First-principles data

PET-OMat-S+D3(BJ) (machine-learned potential) gives monoclinic SiO2 (space group P21/c, #14) a volume of 13.7 Å³/atom. In experiments on SiO2 (P3221), the volume is 12.57 Å³/atom (diffraction).

TM predicts that orthorhombic PdSi (-1% biaxial strain parallel to (001)) has a volume of 14.3 Å³/atom. Measurements on unstrained PdSi (Pnma) find a volume of 14.51 Å³/atom (diffraction).

BEEF-vdW predicts that Ti2TaPd3Ge3 (space group Amm2) has a volume of 16.1 Å³/atom.

r²SCAN+D3(BJ)-ATM predicts that white P (space group P-1, #2) (P = 1 GPa) has a volume of 24.1 Å³/atom. When P (P-1) at ambient pressure is measured, the volume is 26.47 Å³/atom (158 K, diffraction).

BEEF-vdW predicts that PtGe2 (space group Pnnm) (+3.6% uniaxial strain along [001]) has a volume of 18.9 Å³/atom. In experiments on unstrained PtGe2 (Pnnm), the volume is 17.39 Å³/atom (diffraction).

r2SCAN meta-GGA predicts that trigonal Pt9AlGa2 (space group P-3m1, #164) has a volume of 14.9 Å³/atom.

HISS predicts that cubic La3RuSb (space group Pm-3m, #221) has a volume of 31.8 Å³/atom.

HSE06 hybrid DFT predicts that tetragonal Ca4HgO5 (space group I4/m, #87) has a volume of 13.9 Å³/atom.

SevenNet-l3i5 (machine-learned potential) gives AuIrO2 (space group P63/mmc) a volume of 13.9 Å³/atom.

r2SCAN meta-GGA predicts that tetragonal IrSi2 (space group I4/mcm, #140) has a volume of 14.3 Å³/atom.

MACE-MPA-0 (machine-learned potential) predicts that trigonal ordered Cd0.75Zn0.25S0.125Se0.875 (space group P3m1, #156) (+3% biaxial strain parallel to (0001)) has a volume of 29.1 Å³/atom.

r2SCAN meta-GGA gives tetragonal Fr2MnI2Cl4 (space group I4/mmm, #139) (+1% biaxial strain parallel to (001)) a volume of 34.5 Å³/atom.

DFT (PBEsol) gives Ca2PtPd (space group Fm-3m) a volume of 20.4 Å³/atom.

DFT (PBEsol) gives cubic ordered ScSb0.75As0.25 (space group Pm-3m, #221) a volume of 23.4 Å³/atom.

r²SCAN+D3(BJ) predicts that ZrTiSnS6 (space group Cm) has a volume of 21.9 Å³/atom.

r²SCAN+rVV10 gives rhombohedral Nb2GaC (space group R-3m, #166) a volume of 14.5 Å³/atom.